Computed values

Cu5Sn in R32, No. 155 by SCAN (remark: doubtful: it includes the strain energy of another functional's geometry) → formation energy from the elements 0.04 eV per atom
NaLa2TlSe4 in P2/m, No. 10 by DFT-r2SCAN → formation energy from the elements -1.84 eV per atom
NiGaF5 in Immm, No. 71 by DFT-PBEsol → formation energy from the elements -2.06 eV per atom
Ba2ZnO3 in P-3m1, No. 164 by DFT-r2SCAN → formation energy from the elements -2.05 eV per atom
L12 Mn3Ge by PET-OMat-S (machine-learned potential) → formation energy from the elements -0.14 eV per atom
Cr6FePt5 in Immm, No. 71 by DFT-PBEsol (remark: doubtful) → formation energy from the elements -0.14 eV per atom
C16H14IN3O2 in P1, No. 1 by PBEsol+D3(BJ) (remark: doubtful: it includes the strain energy of another functional's geometry) → formation energy from the elements -0.08 eV per atom
GeSn3S6Te2 in P3m1 by r²SCAN+D3(BJ) → formation energy from the elements -0.35 eV per atom
Hf3ZrSe8 in R-3m, No. 166 by DFT-r2SCAN (remark: doubtful: it includes the strain energy of another functional's geometry) → formation energy from the elements -1.56 eV per atom
Zr2Ni3Si4 in P-3m1, No. 164 by MACE-MPA-0 (machine-learned potential) → formation energy from the elements -0.40 eV per atom
Ca3Zn3Cd in Imm2 by DFT-HSE06 → formation energy from the elements -0.22 eV per atom
TiIn7 in Fm-3m, No. 225 by OFR2 → formation energy from the elements 0.04 eV per atom
SnVS4 in P-3m1, No. 164 by MS-B86bl (remark: doubtful: it includes the strain energy of another functional's geometry) → formation energy from the elements -0.47 eV per atom
Na2I3BrF2 in I4mm by DFT-r2SCAN → formation energy from the elements -1.37 eV per atom
IrGe in Pnma, No. 62 by SCAN (remark: doubtful: it includes the strain energy of another functional's geometry) → formation energy from the elements -0.42 eV per atom [observed: formation enthalpy = -66.2 kJ/mol (by direct synthesis calorimetry)]
Zr6IrSe2 in P-62m, No. 189 by SevenNet-l3i5 (machine-learned potential) → formation energy from the elements -0.81 eV per atom
SnGeSc4Te8 in R3m, No. 160 by DFT (LDA) (remark: doubtful: it includes the strain energy of another functional's geometry) → formation energy from the elements -0.81 eV per atom
V3CoNi2Si3 in P3m1, No. 156 by RPA@r²SCAN → formation energy from the elements -0.01 eV per atom
CBrAs in R3m, No. 160 by rVV10 → formation energy from the elements 0.87 eV per atom
Zn2SnGeAs4 in Aem2 by PET-OMat-S (machine-learned potential) → formation energy from the elements -0.14 eV per atom
TiW3CN3 in P3m1 by DFT-PBEsol → formation energy from the elements -0.52 eV per atom
CuNbN2 in R-3m, No. 166 by DFT-PBEsol → formation energy from the elements -0.51 eV per atom
Zr2CoPtCu2Al2 in P-4m2, No. 115 by MACE-MPA-0 (machine-learned potential) → formation energy from the elements -0.56 eV per atom
IrCo4Ni3 in C2/m by DFT-r2SCAN → formation energy from the elements 0.02 eV per atom
caesium tetrafluoroargentate(III) (CsAgF4) in P4/mmm, No. 123 by SevenNet-0 (machine-learned potential) → formation energy from the elements -1.68 eV per atom
Y2Pd6Al in C2/m, No. 12 by MACE-MPA-0 (machine-learned potential) → formation energy from the elements -0.87 eV per atom
PuPd2Si2 in I4/mmm by DFT (LDA) → formation energy from the elements -0.82 eV per atom
GaAl4N2P3 in R3m, No. 160 by DFT-HSE06 (remark: doubtful: it includes the strain energy of another functional's geometry) → formation energy from the elements -0.60 eV per atom
Ru3PtAl4 in R-3m by r²SCAN+rVV10 (remark: doubtful: it includes the strain energy of another functional's geometry) → formation energy from the elements -0.90 eV per atom
tetramanganese nitride (Mn4N) in Pm-3m, No. 221 by MS-PBEl (remark: doubtful) → formation energy from the elements -0.01 eV per atom [observed: formation enthalpy = -30 kcal/mol, or -0.26 eV/atom (298 K)]
RhIn2 in Fmmm, No. 69 by PET-OMat-S (machine-learned potential) → formation energy from the elements -0.31 eV per atom
FeTeMoO6 in P21212, No. 18 by rVV10 (remark: not the ground state) → formation energy from the elements -1.57 eV per atom